trigonal InBNSb (space group P3m1), with the lattice vectors of InBNAs; MACE-MPA-0 (machine-learned potential); elastic tensor component C11 155.0 GPa; elastic tensor component C12 117.5 GPa; elastic tensor component C13 155.3 GPa; elastic tensor component C33 311.7 GPa; elastic tensor component C44 0.90 GPa
tetragonal Ta3Si5 (space group P4/mmm); PET-OMat-S (machine-learned potential); elastic tensor component C11 79.76 GPa; elastic tensor component C12 254.6 GPa; elastic tensor component C13 128.3 GPa; elastic tensor component C33 236.9 GPa; elastic tensor component C44 49.81 GPa
ZnSnO2 (space group I4mm); LDA; elastic tensor component C11 131.9 GPa; elastic tensor component C12 134.0 GPa; elastic tensor component C13 56.83 GPa; elastic tensor component C33 169.5 GPa; elastic tensor component C44 27.12 GPa
cubic FeZn (space group Pm-3m); optB88-vdW (remark: doubtful: the cell is unstable against strain in DFT); elastic tensor component C11 86.90 GPa; elastic tensor component C12 182.5 GPa; elastic tensor component C44 124.9 GPa
rhombohedral AgInOS (space group R3m); BLYP; elastic tensor component C11 109.2 GPa; elastic tensor component C12 62.29 GPa; elastic tensor component C13 41.34 GPa; elastic tensor component C33 84.75 GPa; elastic tensor component C44 -62.36 GPa
tetragonal rutile SnO2; PET-OMAD-S+D3(BJ) (machine-learned potential); elastic tensor component C11 154.2 GPa; elastic tensor component C12 241.6 GPa; elastic tensor component C13 143.4 GPa; elastic tensor component C33 399.0 GPa; elastic tensor component C44 89.12 GPa [experiment: C11 261.7 GPa (cassiterite (rutile structure), 298 K), C12 177.2 GPa (single crystal), C13 155.5 GPa (single crystal), C33 449.6 GPa (cassiterite (rutile structure), 298 K), C44 103.7 GPa (single crystal)]
hexagonal MgCuO2 (space group P-6m2); PBEsol (remark: doubtful: the cell is unstable against strain in DFT); elastic tensor component C11 136.9 GPa; elastic tensor component C12 183.4 GPa; elastic tensor component C13 99.70 GPa; elastic tensor component C33 311.4 GPa; elastic tensor component C44 75.12 GPa
alpha-PbO (space group P4/nmm); r2SCAN+rVV10; elastic tensor component C11 74.68 GPa; elastic tensor component C12 74.81 GPa; elastic tensor component C13 19.11 GPa; elastic tensor component C33 23.69 GPa; elastic tensor component C44 21.63 GPa
trigonal LaLuO3 (space group P-3m1); MACE-MPA-0 (machine-learned potential); elastic tensor component C11 172.4 GPa; elastic tensor component C12 139.1 GPa; elastic tensor component C13 90.44 GPa; elastic tensor component C33 150.2 GPa; elastic tensor component C44 69.87 GPa
trigonal RbAgBr2 (space group P-3m1); PET-OMat-S (machine-learned potential); elastic tensor component C11 29.42 GPa; elastic tensor component C12 18.28 GPa; elastic tensor component C13 15.08 GPa; elastic tensor component C33 40.69 GPa; elastic tensor component C44 3.63 GPa
tetragonal In (space group I4/mmm); PET-MAD-S 1.6 (machine-learned potential); elastic tensor component C11 41.10 GPa; elastic tensor component C12 35.40 GPa; elastic tensor component C13 35.51 GPa; elastic tensor component C33 48.50 GPa; elastic tensor component C44 3.69 GPa [experiment: C11 45.35 GPa (bct, single crystal, 300 K), C12 39.44 GPa (tetragonal), C13 41 GPa (tetragonal, In type), C33 44.4 GPa (single crystal, 293 K), C44 6.55 GPa (single crystal, 293 K)]
rhombohedral TiCu (space group R-3m); PET-OMat-S (machine-learned potential); elastic tensor component C11 134.7 GPa; elastic tensor component C12 87.72 GPa; elastic tensor component C13 88.43 GPa; elastic tensor component C33 214.8 GPa; elastic tensor component C44 35.41 GPa